Formula	Space group	System	Method	Result	experimental value
CaHOF	R3m	ε_biax = +1.6% in the (0001) plane	HSE06	calculated smallest direct gap 6.624 eV; energy relative to the unstrained cell 2.845 meV/atom; mean in-plane stress, positive in tension 1.996 GPa	-
Lu2FeZnO6	R-3	-	PBEsol	density 8.860 g/cm³; mean distance to the nearest neighbour 1.947 Å; lattice constant a 5.411 Å; lattice constant c 12.57 Å; mean distance from the Lu site to its 9 nearest neighbours 2.500 Å	-
Ba2FeCd	R3m	-	HSE06	calculated band gap 0.0 eV	-
NaBeAs	P6_3/mmc	-	SCAN	volume 19 Å³ per atom	volume = 18.85 Å³/atom (diffraction)
beta-W-type Nb3In	-	-	HISS	calculated band gap 0.0 eV	band gap = 0 eV (a metal, no gap)
YNiAuZn	R3m	ε_biax = +0.75% in the (0001) plane	r²SCAN	lowest optical phonon at the zone centre (negative if imaginary) 89.44 cm⁻¹	-
ilmenite-type zinc metatitanate	-	uniaxial strain ∥ [0001]: +2.25%, transverse dimensions constant	HSE06+BSE	binding energy of the lowest direct exciton 0.415 eV; energy of the lowest bright exciton 4.371 eV; refractive index at 589 nm with excitons 2.397	-
ScTaAu8	P4/m	-	PET-MAD-S 1.6 (machine-learned potential)	shear modulus (Hill average) 34.74 GPa; Young's modulus (Hill average) 95.76 GPa; highest zone-centre vibration of the computed cell 203.8 cm⁻¹; energy of mixing from TaAu4 and ScAu4 in the I4/m structure -6.734 meV/atom; Poisson's ratio (Hill average) 0.378; longitudinal speed of sound in a polycrystal 3.228 km/s	-
ErTeF	P4/nmm	-	WC	net magnetic moment 0.9 μB per atom	-
Nb4SiGeC2	P-6m2	-	r²SCAN	density of states within about 0.2 eV of the Fermi level 0.342 states/eV per atom	-
InAl2P2Sb	Imm2	-	SCAN+rVV10	volume 24 Å³ per atom	-
Al3ScO6	R-3	-	MACE-MPA-0 (machine-learned potential)	lowest optical phonon at the zone centre (negative if imaginary) 43.59 cm⁻¹	-
FeCoNiPt	Pmmm	-	vdW-DF-cx	density of states within about 0.4 eV of the Fermi level 0.882 states/eV per atom; spin polarisation near the Fermi level -33.49 %; largest spin moment on one atom 2.834 μB	-
SnSi2	I-4m2	ε_biax = +1% in the (001) plane	PBEsol	volume 25 Å³ per atom	-
Sn3PtS4Se2Te2	P1	-	HSE06+D3(BJ)	calculated band gap 1.1 eV	-
SnHf2SiO8	Immm	-	LDA	volume 11 Å³ per atom	-